DFT results

double perovskite Cs2AgInBr6 (No. 225) by PBE (remark: without LO-TO splitting) => maximum zone-center phonon frequency (no LO-TO splitting) 156 cm^-1
TiNbAl2 (No. 47) by MACE-MPA-0 (machine-learned potential) => ΔEf -0.38 eV per atom
TaNb2AsP2 (No. 8) by PET-OMat-S (machine-learned potential) => incompressibility 183 GPa
Pd5PtGeSi2 (No. 38) by PBE (remark: doubtful) => b 11.22 angstrom
InGaAlAs3 (No. 25) by PBE0 => calculated smallest valence-to-conduction band gap at the same k-point 2.001 eV
cubic CsSnCl3 (Pm-3m) by HSE06@PBE => calculated bandgap energy 1.32 eV [experiment: band gap 2.83 eV (cubic perovskite, powder, 300 K, UV-visible diffuse reflectance)]
PdNiAgIn2 (No. 156), +1.5% isotropic strain within the (0001) plane by PBEsol => strain component in the direction normal to (0001) -0.944 %
Cr2C (No. 162) by MACE-MPA-0 (machine-learned potential) => ΔEf -0.12 eV per atom
TiNbCo4 (No. 51) by PBEsol => lattice constant a 4.668 angstrom, b 4.666 angstrom, c-axis lattice parameter 6.602 angstrom, ρ 8.695 g/cm^3, average nearest-neighbor distance 2.454 angstrom, shortest center-to-vertex distance in the Nb coordination polyhedron 2.712 angstrom
FeCoO2 (P3m1) by r2SCAN => density of states within about 0.4 eV of the Fermi energy 0.737 states/eV per atom, spin polarisation of the electronic states near the Fermi level -97.85 %, maximum site-projected spin moment 3.802 μ_B
LuScTa2Se8 (Cm), +3% biaxial strain in the (010) plane by MACE-MPA-0+D3(BJ) (machine-learned potential) => mean atomic volume 26.4 Å3/atom
TiS2 (No. 194), uniaxially strained by -1.5% along [0001], zero transverse strain by rVV10 => total energy per atom referenced to zero strain 0.789 meV per atom, stress along the uniaxial loading direction (positive for tension) -0.778 GPa
Heusler MnRh2Sn (Fm-3m) by PET-OMat-S (machine-learned potential) (remark: without LO-TO splitting) => maximum zone-center phonon frequency (no LO-TO splitting) 198 cm^-1
NaPbI3 (No. 221) by r2SCAN => mean atomic volume 50.4 Å3/atom
ordered Si0.1Ge0.9 (No. 160) by GFN1-xTB (tight binding) (remark: doubtful: the gap is so narrow that the bands may be crossed or inverted) => calculated smallest valence-to-conduction band gap at the same k-point 0.057 eV
ordered W0.75Mo0.25Si2 (No. 65) by PBEsol (remark: doubtful: the average over energy may be far from the value at the Fermi level itself, and can even change the other way) => density of states within about 0.4 eV of the Fermi energy 0.120 states/eV per atom
In3Au5Se4 (No. 12) by MACE-MPA-0 (machine-learned potential) => G_VRH 5.21 GPa, Young's modulus E in the Hill approximation 14.61 GPa
CrMoN2 (No. 164), -2.25% isotropic strain within the (11-20) plane by optB88-vdW (remark: doubtful) => density of states within about 0.2 eV of the Fermi energy 0.663 states/eV per atom, average vF 4.355 10⁵ m/s
Au2NiSn3 (No. 167) by LDA => density of states within about 0.4 eV of the Fermi energy 0.420 states/eV per atom
InGa3Al2N6 (No. 156) by r2SCAN => calculated smallest valence-to-conduction band gap at the same k-point 1.260 eV
Sr2TiRuO6 (P4/mmm), +3% shear strain between [100] and [001] by LDA => density of states within about 0.2 eV of the Fermi energy 0.389 states/eV per atom, maximum site-projected spin moment 0.000 μ_B
Zn2HfPbO6 (R3) by PBEsol => ρ 8.591 g/cm^3, average nearest-neighbor distance 2.021 angstrom, lattice constant a 5.347 angstrom, c-axis lattice parameter 14.34 angstrom, mean Pb-site bond distance (CN = 6) 2.177 angstrom
Ga2AlSbAs2 (Cm), +1% biaxial strain in the (001) plane by r2SCAN => lattice constant a 13.80 angstrom, b 4.165 angstrom, c-axis lattice parameter 5.788 angstrom, ρ 4.836 g/cm^3, average nearest-neighbor distance 2.494 angstrom, shortest center-to-vertex distance in the Al coordination polyhedron 2.473 angstrom
HfMoSi (No. 62) by PBE (remark: doubtful: it includes the strain energy of another functional's geometry) => ΔEf -0.69 eV per atom